Ag₃In(100) surface [Pmmn], 7.1 Å thick film
functional: DFT (LDA)
work function φ: 4.8 eV

CaSiN₂ [I-42d]
functional: hybrid DFT (HSE06)
calculated largest Eg near the Fermi energy: 5.410 eV
calculated energy gap between occupied and unoccupied states: 5.410 eV
experiment: CaSiN2 (Pbca): optical gap 4.5 eV (at an unstated temperature, by diffuse reflectance)

FeB [Cmcm]
functional: MS-B86bl
density of states within about 0.2 eV of the Fermi energy: 0.630 states/eV per atom
avg. Fermi velocity vF: 3.174 10⁵ m/s
degree of spin polarisation around EF: -37.97 %
highest spin moment of any atom: 1.446 Bohr magnetons
experiment: FeB (Pnma): ordered moment 1.1 μB (for Fe, 4 K, magnetisation)

cubic AlN [F-43m]
functional: DFT (LDA)
shear modulus (VRH average): 128.1 GPa
Young's modulus E in the Hill approximation: 317.7 GPa
second-order elastic constant C11: 297.9 GPa
second-order elastic constant C12: 156.2 GPa
second-order elastic constant C44: 190.4 GPa
Hill-averaged Poisson ratio: 0.240
experiment: AlN (P63mc): shear modulus 130 GPa; AlN (hexagonal, P63mc): Poisson's ratio 0.25 (ceramic); AlN (phase not stated): Young's modulus 310 GPa (ceramic, liquid-phase sintered)

ZrTi5 [P-62m], (10-10) surface, 4.4 Å film
functional: DFT (r2SCAN)
E_surf: 2.1 J m⁻²

Ca₂La₃Sn₃ [P6₃/mcm], V_{Ca}⁰ defect, 32-atom supercell
functional: SCAN+rVV10
density of states within about 0.4 eV of the Fermi energy: 0.428 states/eV per atom

Ca2PtAu [Amm2], (010) surface, 5.8 Å film
functional: MS-PBEl
remark: doubtful: it includes the strain energy of another functional's geometry
E_surf: 0.9 J m⁻²

Zr₆GaBi₂ [P-62m], V_{Bi}⁰ defect, 27-atom supercell, elemental reference states
functional: DFT-PBEsol
ΔEf: 3.9 eV

TiNi₃(100) surface [I4/mmm], 5.3 Å thick film
functional: AM05
remark: doubtful: it includes the strain energy of another functional's geometry
E_surf: 3.0 J m⁻²

Co₂Al₃ [I4/mmm]
functional: DFT (r2SCAN)
density of states within about 0.4 eV of the Fermi energy: 0.267 states/eV per atom
degree of spin polarisation around EF: 46.32 %
highest spin moment of any atom: 0.767 Bohr magnetons

AgF₂ [I4/mcm]
functional: DFT (r2SCAN)
cell volume per atom: 14 Å3/atom
experiment: AgF2 (Pbca): volume 13.80 Å³/atom (diffraction)

Ca₂ZrO₄(100) surface [Pbam], 8.5 Å thick film
functional: r2SCAN+D3(BJ)-ATM
E_surf: 1.7 J m⁻²